When NbRhCu4 (F-43m) (at 3 GPa) is calculated with PBEsol (remark: without LO-TO splitting), the highest optical phonon frequency at Γ is 406 cm⁻¹.
When fluorite-type CrO2 is calculated with r2SCAN, the lowest zone-center optical phonon frequency (negative if imaginary) is 385.4 cm⁻¹.
When ZrNbTi2N4 (Pmm2, orthorhombic) (in the unit cell of ZrNbW2N4) is calculated with PBEsol, the electronic DOS in a window of about ±0.2 eV centered on the Fermi energy is 0.505 states/eV per atom.
When TiAgAl6 (P4/mmm, tetragonal) is calculated with r2SCAN, the E_form is -0.13 eV atom⁻¹.
When Ge3Si3C2 (Pmm2) (at 3 GPa) is calculated with SevenNet-0 (machine-learned potential) (remark: doubtful: it relaxed to a cell whose proportions differ from the given one's by over 8%; without LO-TO splitting), the highest optical phonon frequency at Γ is 714 cm⁻¹.
We ran PET-MAD-S 1.6 (machine-learned potential) on Cu4Sn (I4/m, tetragonal) (+1.6% (001) biaxial strain) and found that its lowest zone-center optical phonon frequency (negative if imaginary) is 95.06 cm⁻¹.
We ran LDA on Hf3Fe2Ni (P4/mmm, tetragonal) and found that its electronic DOS in a window of about ±0.4 eV centered on the Fermi energy is 0.832 states/eV per atom.
In experiments on SiO2 (P3221), the volume is 12.54 Å³/atom (diffraction). We ran PBEsol on SiO2 (I-42d, tetragonal) and found that its volume is 15.2 Å3/atom.